Simulation summary

WMoSeTe$_3$ (space group P3m1, No. 156), at 3 GPa | DFT-PBEsol | computed band gap: 0.42 eV
NbCu (space group P6$_3$/mmc, No. 194) | DFT-PBEsol (remark: doubtful) | density of states within about 0.2 eV of the Fermi level: 0.603 states/eV per atom
Zn$_4$SSe$_3$ (space group Cc, No. 9) | DFT-PBEsol (remark: doubtful: it relaxed to a cell whose proportions differ from the given one's by over 8%) | energy relative to the Cm order with 42% unlike pairs: 0.026 meV/atom
rock-salt InN (space group Fm-3m) | DFT-PBE | longitudinal speed of sound in a polycrystal: 5.892 km/s | transverse speed of sound in a polycrystal: 3.407 km/s | elastic Debye temperature: 476.1 K [experiment: InN (P63mc): Debye temperature = 660 K (calorimetric, fit over narrow temperature range, heat capacity Debye fit)]
Ba$_3$Fe$_2$O$_5$Se (space group P4/mmm, No. 123) | DFT-PBEsol | density: 6.253 g/cm³ | mean distance to the nearest neighbour: 2.290 Å | lattice constant a: 3.946 Å | lattice constant c: 11.64 Å | mean distance from the Se site to its 22 nearest neighbours: 3.815 Å
Ca$_2$HfZrO$_6$ (space group P4/mmm, No. 123) | DFT-r2SCAN | density: 5.383 g/cm³ | mean distance to the nearest neighbour: 2.213 Å | lattice constant a: 4.097 Å | lattice constant c: 8.195 Å | mean distance from the Ca site to its 12 nearest neighbours: 2.897 Å
δ-MgB$_2$H$_8$, +0.5% biaxial strain in the (100) plane | MACE-MPA-0 (machine-learned potential) | volume: 9.0 Å³ per atom
Al$_6$TeO$_{12}$ (space group R$\bar{3}$, No. 148) | DFT (LDA) | computed band gap: 3.36 eV
ZnSe$_2$ (space group P$\bar{3}$m1, No. 164) | revPBE+D3(BJ) | density of states within about 0.2 eV of the Fermi level: 0.646 states/eV per atom | mean Fermi velocity: 6.906 10⁵ m/s | energy relative to the pyrite structure: 219.8 meV/atom
CoPd (space group R$\bar{3}$m, No. 166), -0.5% uniaxial strain along [0001] | RPBE | density of states within about 0.2 eV of the Fermi level: 1.081 states/eV per atom | mean Fermi velocity: 3.548 10⁵ m/s | spin polarisation near the Fermi level: -75.18 % | largest spin moment on one atom: 1.903 μB [experiment: unstrained CoPd (phase not stated): ordered moment = 1.97 μB (for Co, neutron diffraction)]
RhHgPb4 (space group I422), -0.75% uniaxial strain along [100] | SCAN | density of states within about 0.2 eV of the Fermi level: 0.553 states/eV per atom
alpha-cristobalite GeO2 (space group P41212) | DFT-PBEsol | mean electronic relative permittivity: 2.959 | long-wavelength refractive index (mean over directions): 1.720 | birefringence (extraordinary less ordinary index): -0.008 [experiment: GeO2 (P42/mnm): electronic permittivity = 4.1 (in the basal plane); GeO2 (hexagonal, P3121): size of the birefringence = 0.04; GeO2 (quartz, P3121): refractive index = 1.735]